DFT-PBEsol gives triclinic Al2 Cd1 Se3 Te1 [P1] a bulk elastic modulus of 35 GPa.
DFT-r2SCAN gives cooperite (platinum monosulfide) (under uniaxial strain of +2% in the [100] direction, other dimensions fixed) a strain energy per atom of 4.867 meV/atom and a σ (uniaxial, tension positive) of 4.114 GPa.
r2SCAN+D3(BJ)-ATM gives orthorhombic Br2 Cl2 K2 O2 Os1 [Fmmm] (remark: doubtful) an electron effective mass of 5.66 mₑ.
DFT-r2SCAN predicts that orthorhombic ordered Mg<sub>0.5</sub>Zn<sub>0.5</sub>Se [Pmn2<sub>1</sub>] has a formation energy per atom of -1.07 eV atom⁻¹.
In experiments on InS (Pnnm), the band gap is 1.9 eV (single crystal, 300 K, optical measurements). DFT-HSE06 predicts that orthorhombic indium monosulfide [Pnnm] has a calculated band gap of 1.61 eV.
MACE-MPA-0 (machine-learned potential) gives hexagonal Hf1 P1 Rh1 [P-62m] an arithmetic mean of the Voigt and Reuss shear moduli of 75.49 GPa, a VRH Young's modulus of 199.6 GPa, a c<sub>11</sub> of 275.5 GPa, a c<sub>12</sub> of 128.4 GPa, a c<sub>13</sub> of 151.0 GPa and a c<sub>33</sub> of 267.5 GPa.
DFT-r2SCAN predicts that hexagonal In1 N2 S1 Sc4 [P-6m2] has a cell volume per atom of 15.8 Å3/atom.
DD-r2SCANH gives monoclinic bismuth tetratitanate [C2/m] (biaxially strained by -1% in the (001) plane) a calculated minimum vertical band gap of 4.359 eV.
DFT-PBEsol predicts that Zn2ScPd3 [P4/mmm] has a bulk elastic modulus of 147 GPa.
DFT-HSE06 gives orthorhombic tellurium disulfide [Fdd2] a calculated minimum vertical band gap of 2.454 eV.
SCAN+rVV10 gives tetragonal In2 Si1 Zr1 [I4/mmm] a cell volume per atom of 19.8 Å3/atom.
DFT (LDA) gives tetragonal Mg3 Mn1 Y2 [P4/mmm] a density of states within about 0.4 eV of the Fermi energy of 0.939 states/eV per atom, a spin polarization near the Fermi level of -10.63 % and a maximum spin magnetic moment on a single atom of 4.106 Bohr magnetons.
DFT-r2SCAN gives trigonal B2 N1 P1 [P3m1] (biaxially strained by +1.5% in the (11-20) plane) a cell length a of 2.919 Å, a unit cell dimension c of 4.930 Å, a density ρ of 3.071 g/cm^3, an average distance from each atom to its closest neighbor of 1.706 Å, a minimum distance from P to its nearest neighbors of 1.852 Å and a longest center-to-vertex distance in the P coordination polyhedron of 2.006 Å.
r2SCAN+D3(BJ)+SOC predicts that hexagonal Cs1 Rb1 Se4 Y2 [P-6m2] has a calculated minimum vertical band gap of 2.930 eV.
PBEsol+D3(BJ)-ATM gives orthorhombic Al1 B1 Ga1 P3 [Imm2] (using the GaAlBAs<sub>3</sub> cell parameters) a minimum optical phonon frequency ω<sub>min</sub> at the Γ point (imaginary modes negative) of 113.5 cm⁻¹.
DFT-PBEsol predicts that rhombohedral B1 Nb2 [R-3m] has a formation energy per atom of -0.26 eV atom⁻¹.